DFT-r2SCAN run on InY3O6 in Ia-3 finished: average volume per atom = 14.5 A^3/atom
r2SCAN+rVV10 run on LuRu2Ge2 in I4/mmm finished: average volume per atom = 17.1 A^3/atom
DFT-r2SCAN run on NiLuSi3 in Cmmm finished: average volume per atom = 15.6 A^3/atom
DFT-r2SCAN run on Pd3Te2 in Cmcm finished: average volume per atom = 19.8 A^3/atom
DFT-r2SCAN run on Ni4Sb3Te3 in Pm finished: average volume per atom = 21.6 A^3/atom
DFT-r2SCAN run on pentaniobium trisilicide in I4/mcm finished: average volume per atom = 16.1 A^3/atom; vs experimental value: volume 16.03 Å³/atom (diffraction)
DFT-r2SCAN run on Cs5GdO4 in P-1 finished: average volume per atom = 28.0 A^3/atom
r2SCAN+rVV10 run on CdBaOSe in P63mc finished: average volume per atom = 25.0 A^3/atom
DFT-r2SCAN run on RuLiGe in Cmcm finished: average volume per atom = 14.4 A^3/atom
optB86b-vdW run on Sn7BiF32 in P4/mmm finished: average volume per atom = 13.7 A^3/atom
DFT-r2SCAN run on Ga2ZnCaO5 in Cmcm finished: average volume per atom = 10.3 A^3/atom
DFT-r2SCAN run on IrMg2H7 in R-3m finished: average volume per atom = 10.1 A^3/atom
r2SCAN+rVV10 run on ZrThLu2Sb2 in C2/m finished: average volume per atom = 26.4 A^3/atom
DFT-HSE06 run on ZnGe3AsF in Imma finished: average volume per atom = 20.8 A^3/atom
r2SCAN+rVV10 run on tantalum oxide dichloride in P2/m finished: average volume per atom = 21.8 A^3/atom
DFT-r2SCAN run on HeV10Si5 in I422, spin polarisation off finished: average volume per atom = 12.8 A^3/atom